Computed values

crystal & space group & case & theory & remark & result & expt. \\
\hline
YIn$_{2}$BN$_{4}$ & I4/mmm, no. 139 & - & PBE & doubtful: the gap is so narrow that the bands may be inverted & hole mass (harmonic mean over directions) 0.129 m_e & - \\
NaLaW$_{2}$O$_{8}$ & I$\bar{4}$, no. 82 & +2% uniaxial strain along [001] & PBE & - & hole mass (harmonic mean over directions) 2.580 m_e; energy relative to the unstrained cell 1.008 meV/atom; uniaxial stress, positive in tension 1.477 GPa & - \\
Pb$_{2}$HfTiO$_{6}$ & R3m, no. 160 & - & PBEsol & - & hole mass (harmonic mean over directions) 0.621 m_e & - \\
orthorhombic CsPbBr$_{3}$ & - & +2% uniaxial strain along [100] & r2SCAN+rVV10 & - & hole mass (harmonic mean over directions) 1.569 m_e & unstrained CsPbBr3 (Pnma): hole mass 0.26 m_e (angle-resolved photoelectron spectroscopy) \\
MgPbSSe & P3m1, no. 156 & - & r2SCAN & - & hole mass (harmonic mean over directions) 0.606 m_e & - \\
ordered Sr$_{0.5}$Ca$_{0.5}$O & R$\bar{3}$m, no. 166 & -2.4% uniaxial strain along [0001] & r2SCAN & - & hole mass (harmonic mean over directions) 0.888 m_e; energy relative to the unstrained cell 4.509 meV/atom; uniaxial stress, positive in tension -3.818 GPa & - \\
chalcopyrite CdSiAs$_{2}$ & - & - & PBE & - & hole mass (harmonic mean over directions) 0.077 m_e & - \\
B2 CsH & - & +2.25% shear strain between [110] and [001] & r2SCAN & - & hole mass (harmonic mean over directions) 0.533 m_e & - \\
W4S5Se3 & P3m1 & -1.5% biaxial strain in the (0001) plane & vdW-DF-cx & - & hole mass (harmonic mean over directions) 0.959 m_e & - \\
PAsO$_{4}$ & Pnma, no. 62 & -1.6% biaxial strain in the (001) plane & PBE+D3(BJ) & - & hole mass (harmonic mean over directions) 2.675 m_e; energy relative to the unstrained cell 1.981 meV/atom; mean in-plane stress, positive in tension -1.605 GPa & - \\
LuH$_{3}$O$_{3}$ & P6$_{3}$, no. 173 & -3% biaxial strain in the (11-20) plane & PBEsol & - & hole mass (harmonic mean over directions) 1.099 m_e; energy relative to the unstrained cell 7.136 meV/atom; mean in-plane stress, positive in tension -3.993 GPa & - \\
GaP & - & - & PBE & - & hole mass (harmonic mean over directions) 0.213 m_e & hole mass 0.67 m_e (sphalerite) \\
BaZnF4 & Cmc21 & - & r2SCAN+rVV10 & doubtful & hole mass (harmonic mean over directions) 3.350 m_e & - \\
Sr$_{3}$O$_{2}$Se & P$\bar{3}$m1, no. 164 & - & WC & - & hole mass (harmonic mean over directions) 0.595 m_e & - \\
Si$_{2}$GeO$_{6}$ & C222, no. 21 & at 20 GPa & r2SCAN & - & hole mass (harmonic mean over directions) 1.441 m_e & - \\
Li$_{2}$TaNbO$_{6}$ & C2/m, no. 12 & - & r2SCAN+rVV10 & doubtful & hole mass (harmonic mean over directions) 1.467 m_e & - \\
In$_{3}$Ga$_{2}$P$_{3}$As$_{2}$ & Imm2, no. 44 & +1.5% biaxial strain in the (010) plane, other dimensions held & LDA & doubtful: the gap is so narrow that the bands may be inverted & hole mass (harmonic mean over directions) 0.060 m_e & - \\
SnSSe & P-3m1 & +1.5% biaxial strain in the (0001) plane & r2SCAN+rVV10 & doubtful & hole mass (harmonic mean over directions) 0.537 m_e & - \\
Li$_{2}$PtF$_{6}$ & P4$_{2}$/mnm, no. 136 & +3% biaxial strain in the (001) plane, other dimensions held & PBE & doubtful & hole mass (harmonic mean over directions) 7.518 m_e & - \\
Sr$_{2}$ZrSnO$_{6}$ & C2/m, no. 12 & - & r2SCAN+rVV10 & doubtful & hole mass (harmonic mean over directions) 2.086 m_e & - \\
HfGe2SiO8 & Pmmm & - & PBEsol & - & hole mass (harmonic mean over directions) 1.758 m_e & - \\
Y$_{3}$Sc$_{2}$AlN$_{6}$ & Cm, no. 8 & - & r2SCAN & - & hole mass (harmonic mean over directions) 0.464 m_e & - \\
ordered In$_{0.75}$Ga$_{0.25}$P & P$\bar{4}$3m, no. 215 & -3% biaxial strain in the (001) plane, other dimensions held & GLLB-SC & - & hole mass (harmonic mean over directions) 0.237 m_e & - \\
kochkarite (PbBi$_{4}$Te$_{7}$) & - & +0.75% biaxial strain in the (0001) plane & PBE+D3(BJ) & doubtful: the gap is so narrow that the bands may be inverted & hole mass (harmonic mean over directions) 0.070 m_e & - \\